epsilon-Ti₂N (space group P4₂/mnm) by HISS -> V/N 11.9 Å³/atom [measured: volume 12.37 Å³/atom (diffraction)]
Hf2N2O (space group I4/mmm) by DFT-r2SCAN (remark: doubtful) -> V/N 17.3 Å³/atom
B2 MoW by DFT-r2SCAN -> V/N 15.8 Å³/atom
Zn₃Be₃Te₄Se₂ (space group P1) by DFT-r2SCAN -> V/N 23.6 Å³/atom
Rb₂ClBr (space group P4/mmm) by PBEsol+D3(BJ) -> V/N 34.9 Å³/atom
InPS₄ (space group I4̄) by PET-OMat-S (machine-learned potential) -> V/N 26.3 Å³/atom [measured: volume 23.87 Å³/atom (diffraction)]
rutile SnO₂, +0.75% biaxial strain parallel to (100) by PET-OMat-S+D3(BJ) (machine-learned potential) -> V/N 12.5 Å³/atom [measured: unstrained SnO2 (P42/mnm): volume 11.92 Å³/atom (diffraction)]
Ru₂SrO₆ (space group P3̄1m) by DFT-PBEsol -> V/N 13.4 Å³/atom
NiCo2SiGe (space group P-6m2), at 12 GPa by revTPSS -> V/N 11.3 Å³/atom
Ga₃In₂N₅ (space group I4̄m2) by BEEF-vdW -> V/N 13.5 Å³/atom
InSrNaF₆ (space group P312), under 7.5 GPa pressure by DFT-r2SCAN -> V/N 14.1 Å³/atom
NaLiAgAs (space group F-43m) by PET-MAD-S 1.6 (machine-learned potential) -> V/N 17.7 Å³/atom
Zn3BN3 (space group P4/mmm) by DFT-HSE06 -> V/N 10.4 Å³/atom
HgZnTeSe (space group Cm) by DFT-PBEsol -> V/N 28.0 Å³/atom
AgBS2 (space group C2/c), -2% biaxial strain in the (001) plane by HSE06+D3 -> V/N 19.3 Å³/atom
V2Ni5Pd (space group I4/mmm) by DFT-PBEsol -> V/N 11.5 Å³/atom
B1 AlN by PET-OMAD-S+D3(BJ) (machine-learned potential) -> V/N 8.1 Å³/atom [measured: AlN (P63mc): volume 10.43 Å³/atom (diffraction)]
GaTiSi (space group Cmcm), +0.8% strain applied along the [010] axis by DFT-PBEsol -> V/N 14.8 Å³/atom
Sn₄Ni₃ (space group C2/m), under 10 GPa pressure by DFT-r2SCAN -> V/N 16.5 Å³/atom [measured: Sn4Ni3 (C2/m) at ambient pressure: volume 17.86 Å³/atom (diffraction)]
Al₂CuAgSe₄ (space group I4̄), under 4 GPa pressure by DFT (LDA) -> V/N 21.1 Å³/atom
gamma′-Ni₄N, +1.2% biaxial strain parallel to (001) by WC -> V/N 10.2 Å³/atom
RuCr₄ (space group I4/m), +1% biaxial strain parallel to (001) by PET-OMAD-S (machine-learned potential) -> V/N 11.8 Å³/atom
InAl3BN5 (space group R3m) by DFT-PBEsol -> V/N 10.5 Å³/atom
SnCa₂O₄ (space group Pbam), -3% biaxial strain parallel to (001) by DFT-PBEsol -> V/N 12.4 Å³/atom [measured: unstrained SnCa2O4 (Pbam): volume 13.02 Å³/atom (diffraction)]